Calculations on Sc5AsSe4(1 0 0) surface (Immm) (3.8 Å thick layer) with rev-vdW-DF2 (remark: doubtful: the cell's symmetry or starting geometry may have kept it from a lower structure) yield a work function of 3.5 eV. With SCAN0, we obtain for Cu replacing vanadium in trirutile Ta2VO6 (1 of 4 replaced) (remark: not the ground state) a calculated widest gap near the Fermi level of 0.986 eV, a calculated gap between filled and empty levels of 0.000 eV, a net spin moment of the cell of 8 μB and a largest spin moment on one atom of 2.436 μB. With r2SCAN, we obtain for a neutral P-site vacancy in Sc8P3Te3S (R-3m) (supercell of 30 atoms) a mean outward shift of the defect site's first shell of neighbours of 0.003 Å and a largest shift of a host atom of 0.043 Å. Calculations on Hf replacing Y in SrY2Sn9 (P4/mmm) (1 of 4 replaced) with rev-vdW-DF2 (remark: doubtful: it includes the strain energy of another functional's geometry) yield a substitution energy of 2.1 eV. With HSE06, we obtain for the (001) surface of IrSbTe (P213) (9.6 Å film) a mean distance to the nearest neighbour of 2.575 Å, a distance between the film's outermost nuclei of 7.958 Å and a shortest distance between two atoms of 2.514 Å. Calculations on Cs2KRbTe6 (Cm) with LDA yield a hole mass (harmonic mean over directions) of 1.132 m_e. With PBEsol, we obtain for Cs replacing K in K2HfH6 (P-62m) (1 of 12 replaced) a substitution energy of 0.5 eV. Calculations on MnPd4 (I4/m) with HLE17 (remark: not the ground state) yield a magnetic moment of 1.0 μB/atom. Calculations on Cu substituting for Co (14-fold site) in Co6Al5Ge (Cmmm) (5.56% Cu) with PBEsol yield a density of states within about 0.4 eV of the Fermi level of 0.542 states/eV per atom, a spin polarisation near the Fermi level of 16.98 %, a net spin moment of the cell of 4.662 μB and a largest spin moment on one atom of 0.371 μB. With HSE06, we obtain for CaWO4 (C2/c) a calculated widest gap near the Fermi level of 5.828 eV and a calculated gap between filled and empty levels of 5.828 eV. With HSEsol, we obtain for InAl3P3Sb (R3m) a calculated band gap of 1.0 eV. Calculations on Zr replacing vanadium (next to 3 F and 3 O) in V4O3F5 (Imm2) (1 of 12 replaced) with r2SCAN yield a net spin moment of the cell of 26 μB and a largest spin moment on one atom of 2.166 μB. With BLYP, we obtain for Ti7Ni3 (P6_3mc) (remark: doubtful: it includes the strain energy of another functional's geometry) a formation energy of -0.2 eV/atom. Calculations on Sr2MgBi2(1 1 0) surface (Cmc2_1) (4.7 Å thick layer) with r²SCAN+D3(BJ)-ATM yield an ionization potential of 3.8 eV. With SCAN+rVV10, we obtain for the (110) surface of CsK2Sb (Fm-3m) (12.1 Å film) an ionization potential of 2.6 eV. As measured, CsK2Sb (Fm-3m) has an ionisation energy of 2.1 eV (film). Calculations on a sheet of Ca2PbI6 (P-31m) (3 layers) with HSE06+D3 yield an electron affinity of 2.8 eV. With PBEsol, we obtain for Ba4Sr2Ca3(0 1 0) surface (C2/m) (4.7 Å thick layer) a surface energy of 0.4 J/m2. With vdW-DF2, we obtain for Zr4SnC2Sb (Amm2) a density of states within about 0.4 eV of the Fermi level of 0.462 states/eV per atom. With HSE06, we obtain for a (010) slab of ScZrZn3 (film thickness ~13 Å, plane indexed on the ordered lattice, Mg replacing the outermost Sc atoms) a work function of 3.7 eV. Calculations on IrNi5Zn4(1 1 0) surface (P4/mmm) (7.4 Å thick layer) with PET-OMat-S (machine-learned potential) yield a surface energy of 1.8 J/m2. Calculations on In replacing Cd (next to 2 Se and 2 Te) in MgCd2SeTe2 (Imm2) (1 of 10 replaced) with PET-OMAD-S (machine-learned potential) yield a substitution energy of 0.4 eV. Calculations on a (10-10) slab of HfRhAs (slab thickness of about 11 Å, surface indexed in the ordered cell) with PBEsol+DMFT yield a largest lasting moment of a d shell in the paramagnet of 0.094 μB, a largest instantaneous moment of a d shell of 1.222 μB and a mass enhancement of the quasiparticles of 1.069. With r2SCAN, we obtain for a neutral Pd-on-Te antisite (5-fold site) in LaPd6Te2 (Cm) (36-atom cell, from the pure elements) a formation energy of 2.4 eV. Calculations on a neutral Pd-on-Al antisite defect in Pt2PdAl (P4/mbm) (32 atoms per supercell, pure elements as reference) with r²SCAN+SOC (remark: doubtful: it includes the strain energy of another functional's geometry) yield a formation energy of 3.1 eV. With PBEsol, we obtain for a (010) slab of Sr5Si4 (≈7 Å thick, Sr → Ba substitution at the outermost Sr sites) a density of states within about 0.2 eV of the Fermi level of 0.756 states/eV per atom. With optB88-vdW, we obtain for the (110) surface of LiCu2Si (Fm-3m) (4.0 Å film) a work function of 3.5 eV. Calculations on Ta2Nb2CrN5(1 1 0) surface (I4mm) (4.3 Å thick layer) with r2SCAN (remark: not the ground state) yield a surface energy of 1.4 J/m2. With LDA, we obtain for RhNiCuZn (F-43m) (remark: doubtful: it includes the strain energy of another functional's geometry) a formation energy of -0.1 eV/atom. Calculations on Ge3SeTe2(11-20) surface (P3m1) (6.1 Å thick layer) with GW (G₀W₀@r²SCAN) yield a calculated smallest direct gap of 1.645 eV. Calculations on Sb substituting for Sn (site 1 of 2) in SnGe3Si (R3m) (1 in 6) with r²SCAN+rVV10 yield a density of states within about 0.4 eV of the Fermi level of 0.189 states/eV per atom. Calculations on CaScBi2 (R-3m) with SevenNet-l3i5 (machine-learned potential) yield a lowest optical phonon at the zone centre (negative if imaginary) of 60.66 cm⁻¹. Calculations on a neutral Nb-on-Ti antisite in Ti2Ta5Nb (I4/mmm) (32-atom cell) with HSE06 yield a density of states within about 0.4 eV of the Fermi level of 1.187 states/eV per atom.